DFT-r2SCAN gives orthorhombic Ti2CrSi6 (C222) a volume of 13.2 Å³/atom.
When CsCrCl3 (P63mc) is measured, the volume is 28.38 Å³/atom (diffraction). r²SCAN+U predicts that tetragonal CsCrCl3 (I4/mcm) has a volume of 26.8 Å³/atom.
DFT-r2SCAN gives orthorhombic YCu2As2 (Pnma) a volume of 18.1 Å³/atom.
r²SCAN+rVV10 gives tetragonal PbBiO2I2 (P4/mmm) a volume of 26.2 Å³/atom.